Q: What does LDA give for WSTe (P6₃mc)?
A: The volume is 20 Å³/atom.

Q: What does optB88-vdW give for IrPt₃GeSi₃ (Pm)?
A: The volume is 16 Å³/atom.

Q: What does PET-OMat-S (machine-learned potential) give for Nb₄AsP₃ (C2) ((001) in-plane biaxial strain of -3%)?
A: The volume is 16 Å³/atom.

Task: estimate the GFN1-xTB (tight binding) result for WMoS2Se2 (P3m1).
Answer: volume 18 Å³/atom

Task: estimate the MACE-MPA-0 (machine-learned potential) result for SnGeSi₂S₈ (Pmmm).
Answer: volume 20 Å³/atom

Task: estimate the PET-OMat-S (machine-learned potential) result for Mn₂TeSe (R3̄m).
Answer: volume 22 Å³/atom

Q: What does PBE give for GeSi₂O₆ (C222) ((001) in-plane biaxial strain of -1%)?
A: The volume is 15 Å³/atom.

Task: estimate the PET-OMat-S+D3(BJ) (machine-learned potential) result for InAlP₂ (P4̄m2) (uniaxial strain ∥ [001]: +0.8%).
Answer: volume 23 Å³/atom

Q: What does PBE+U give for Ba₂FeReO₆ (I4/mmm)?
A: The volume is 14 Å³/atom.

Q: What does PET-OMat-S (machine-learned potential) give for W2TeO9 (Cmmm) (-2.4% uniaxial strain along [001])?
A: The volume is 15 Å³/atom.

Task: estimate the PBE+D3(BJ) result for LiAuPbAl (F4̄3m).
Answer: volume 20 Å³/atom

Q: What does PBE+U give for Mg₃Ni₃MnO₈ (R3̄m)?
A: The volume is 10 Å³/atom.

Task: estimate the PBEsol result for AgHgAsS₃ (Cc).
Answer: volume 21 Å³/atom
As measured, it has a volume of 21.86 Å³/atom (diffraction).

Q: What does PBEsol give for AlCd₂ (I4/mmm)?
A: The volume is 20 Å³/atom.

Task: estimate the PBE result for RhCu (P-6m2).
Answer: volume 13 Å³/atom

Task: estimate the PBEsol result for Ti2TaCo6Al3 (Pmm2) (+1% biaxial strain in the (001) plane).
Answer: volume 12 Å³/atom